Computed values

[DFT (PBEsol)] Sr2TiSnO6 [I4/m], -4.5% biaxial strain in the (100) plane, other dimensions held: mean NN distance = 2.019 angstrom, distance from tin to the closest atom in its first coordination shell = 1.965 angstrom, largest Sn–ligand distance in the first coordination shell = 2.013 angstrom
[r2SCAN meta-GGA] GaInO3 [C2/m], external pressure of 4 GPa: conduction-band effective mass = 0.22 m₀
[MACE-MPA-0 (machine-learned potential)] MgGeCSe [R3m] (remark: without LO-TO splitting): highest-frequency Γ mode without LO–TO splitting = 604 cm^-1
[DFT (PBEsol)] Zn2SbAsO7 [C2/m]: volume per atom = 12.7 A^3/atom
[DFT (PBE)] cubic ZnSe, +2.4% strain applied along the [110] axis: conduction-band effective mass = 0.09 m₀; vs lab value: unstrained ZnSe (F-43m): electron mass 0.13 m_e
[r2SCAN meta-GGA] MgO [Fm-3m]: direction-averaged optical dielectric constant = 2.997, directionally averaged long-wavelength refractive index = 1.731, birefringence n∥ − n⊥ relative to the optic axis = 0.000; vs lab value: electronic permittivity 3 (square of refractive index), refractive index 1.736 (visible spectrum)
[DFT (PBE)] ZnCa2P2 [I4/mmm]: calculated Eg = 0.32 eV
[DFT (PBEsol)] LiPTeO6 [Imma] (remark: doubtful): hole eff. mass (directional harmonic avg.) = 2.080 m₀